First-principles data

Sr2Pb2Al2O7 [#164] was studied in a calculation of effective masses (r²SCAN on HSE06's structure, without spin-orbit coupling), where its direction-averaged hole mass equals 2.20 m0, its m*_DOS,e equals 0.80 m0, its effective electron mass m_n* in the direction of lowest mass equals 0.43 m0, its electron effective mass in the heaviest direction equals 0.76 m0, its energy separation to the next conduction band at the CBM equals 2.01 eV and its m*_DOS,h equals 3.60 m0.

CsSnICl2 [#127] was studied in r²SCAN+rVV10, where its heavier-carrier mean m* equals 0.13 m0.

Within DFT-LDA, BaCu2GeAs [#107] is found to have a magnetization M of 0.0 μB/atom.

As measured, Ag3VO4 (C2/c) has a volume of 14.58 Å³/atom (100 K, diffraction). silver orthovanadate [#121] was studied in r²SCAN+rVV10, where its V/N equals 15 Å³ per atom.

Within DFT (r2SCAN), antiperovskite Sc3AlC is found to have a photon-energy span of the hyperbolic band of 0.00 eV, a C* of 13, a L* colour parameter of 74, a redness (a*) of -1, a b* (yellowness/blueness) of -13 and an α_sol (flat surface) of 53 %.

Within the Bethe-Salpeter equation (on r²SCAN's bands), Cs2In2Sb2O7 [P-3m1] (gap: G0W0) is found to have a S_1 exciton binding energy (BSE) of 1.405 eV, an E(first bright exciton) − E(S_1) of 0.000 meV, a total oscillator strength per unit volume of the lowest-energy bright exciton of 2.04 per nm³, a first bright exciton's oscillator strength in its most strongly absorbed polarisation of 3.1 per nm³ and a singlet–triplet energy gap ΔE_ST of 297.7 meV.

Within r²SCAN with independent particles and HSE06's gap, AgMgF5 [#11] is found to have an ion-clamped dielectric constant within the independent-particle approximation (IPA) of 2.73, an Abbe no. of 13.4, a spread in the absorption edge across light polarizations of 0.16 eV and an α at λ = 589 nm of 0.00 per μm.

2H-LiTaSe2 [P63/mmc] was studied in DFT (r2SCAN), where its formation energy equals -1.1 eV per atom.

BeAuC2N3 [Pmmn] was studied in r²SCAN+rVV10, where its formation energy equals 0.2 eV per atom.

Experiment gives Mg2Si (Fm-3m) a formation enthalpy of -67 kJ/mol, or -0.23 eV/atom. Within hybrid DFT (HSE06), antifluorite magnesium silicide is found to have a formation energy of -0.2 eV per atom.

Within r²SCAN+D4, Lu2CI2 [#166] is found to have a CBM effective mass of 0.49 m0.

Within r²SCAN+rVV10, Y2Ru2I [#194] is found to have a signed spin polarisation of the current (majority +, minority −) of 4 %, a root mean square Fermi velocity of 3.39 10⁵ m/s, a minimum plasma frequency over all directions of 1.03 eV, a resistivity–mean free path product of 25.6 10⁻¹⁶ Ω m², a ρλ figure of merit along the optimum axis of 18.1 10⁻¹⁶ Ω m² and a resistivity × electron MFP, worst axis of 149.4 10⁻¹⁶ Ω m².